compound & symmetry & case & method & cell volume per atom [Å3/atom] & measured \\
\hline
Y3AlN4 & P-43m & - & PBEsol & 15.7 & - \\
Ge2Si & Imm2 & - & PBE & 22.7 & - \\
Sr2NCl & R-3m & - & PBE & 23.6 & volume = 22.81 Å³/atom (diffraction) \\
BaSnS2 & P2_1/c & - & r²SCAN+rVV10 & 28.8 & volume = 28.57 Å³/atom (diffraction) \\
SiO2 & Ima2 & -1% biaxial strain in the (001) plane & non-SCC DFTB (tight binding) & 16.4 & unstrained SiO2 (P3221): volume = 12.58 Å³/atom (298 K, diffraction) \\
HfZrMo4N6 & P312 & - & PET-OMAD-S (machine-learned potential) & 10.4 & - \\
ordered Sn0.5Ge0.5 & I-4m2 & - & LDA & 22.1 & - \\
BaZrPCl & R3m & - & PBEsol & 24.4 & - \\
BaSrPt2As2 & P-3m1 & -1% uniaxial strain along [11-20] & PET-OMAD-S (machine-learned potential) & 24.3 & - \\
LiNO3 & R3m & - & r2SCAN & 11.0 & - \\
Ru3Rh & P-6m2 & -1.5% biaxial strain in the (0001) plane & PBEsol & 13.0 & - \\
hcp Ni & P6_3/mmc & -2.4% biaxial strain in the (11-20) plane & r2SCAN & 10.3 & unstrained Ni (Fm-3m): volume = 10.94 Å³/atom (293 K, diffraction) \\